Calculated properties

Formula  Symmetry  System  Functional  Remark  Volume per atom [Å3/atom]  experiment
LaPtSn intermetallic  No. 187  -  hybrid DFT (HSE06)  -  24.9  LaPtSn (Pnma): volume = 23.63 Å³/atom (diffraction)
YNiAuZn intermetallic  No. 160  -  DFT (r2SCAN)  -  18.3  -
CaLiLuIn intermetallic  No. 216  -  HSE12s+SOC  -  26.5  -
ordered Cs0.25Rb0.5K0.25H  No. 65  -  DFT (PBEsol)  -  26.1  -
AlGaO2Cl2  Pmm2  -  SevenNet-l3i5+D3(BJ) (machine-learned potential)  -  15.5  -
K4H2ClBr  No. 10  -  r2SCAN+D4  -  28.1  -
L12 trinickel aluminide  -  +3.6% isotropic strain within the (110) plane  SevenNet-l3i5 (machine-learned potential)  -  11.8  -
Li3Sc3Ag3Al2Ga  Imm2  -1% biaxial strain in the (001) plane  r2SCAN+D3(BJ)-ATM  -  16.3  -
3R-tungsten(IV) selenide  -  +0.5% isotropic strain within the (0001) plane  vdW-DF2  -  23.6  unstrained WSe2 (P63/mmc): volume = 20.15 Å³/atom (diffraction)
Au2HgSiS2Se2  No. 5  -  hybrid DFT (HSE06)  -  29.0  -
chi-WCo3  -  +3% isotropic strain within the (10-10) plane  EAM (force field)  -  12.5  unstrained WCo3 (P63/mmc): volume = 11.69 Å³/atom (diffraction)
ZrScAg8 intermetallic  No. 83  -  r2SCAN+SOC  -  17.8  -
Ti3Co2Ir3 intermetallic  No. 189  -  DFT (PBEsol)  -  13.4  -
AgSc2In intermetallic  No. 47  -  WC  -  20.6  -
gold silver oxide AuAgO2  No. 53  -  SCAN+rVV10  doubtful: it relaxed to a cell whose proportions differ from the given one's by over 8%  14.3  -
LuInSi2O7  C2  -  DFT (PBEsol)  -  12.3  -
cesium strontium scandium iodide CsSrScI6  No. 149  -  rSCAN  -  53.1  -
tungsten niobium carbide WNbC  No. 164  -  hybrid DFT (HSE06)  -  13.1  -
ordered AlP0.5Sb0.5  No. 26  -  DFT (r2SCAN)  -  24.6  -
Na2Fe2OTe2  I4/mmm  -  CHGNet 0.3.0 (machine-learned potential)  -  20.7  -
Cs4H4TeS3  No. 8  -  MACE-MPA-0+D3(BJ) (machine-learned potential)  -  28.7  -
scheelite zirconium orthogermanate  -  +4.5% isotropic strain within the (001) plane  CHGNet 0.3.0 (machine-learned potential)  -  11.4  unstrained ZrGeO4 (I41/a): volume = 10.41 Å³/atom (diffraction)
aluminum bismuth oxide AlBiO3  No. 12  -1% isotropic strain within the (001) plane  DFT (r2SCAN)  -  12.1  -
CoPt2Cu3 intermetallic  No. 63  -  HSE12  doubtful  13.5  -
NiCu  I41/amd  -  EAM (force field)  -  11.3  -
titanium sulfide Ti5S4  No. 87  -  DFT (r2SCAN)  -  16.5  -
Zr5Hg intermetallic  No. 123  -  MS-PBEl  -  22.6  -
cesium chloride CsCl2  No. 139  -1% [100] uniaxial strain  DFT (PBEsol)  -  37.4  -
Mg3Zn2In intermetallic  No. 123  -  DFT (PBEsol)  -  19.1  -
TeBr3  Cm  at 2 GPa  optB88-vdW  -  31.4  -
potassium lanthanum tin oxide KLaSn2O6  No. 12  -  TM  -  18.8  -
ordered Cd0.25Zn0.75O  No. 38  -  PET-OMat-S+D3(BJ) (machine-learned potential)  -  13.8  -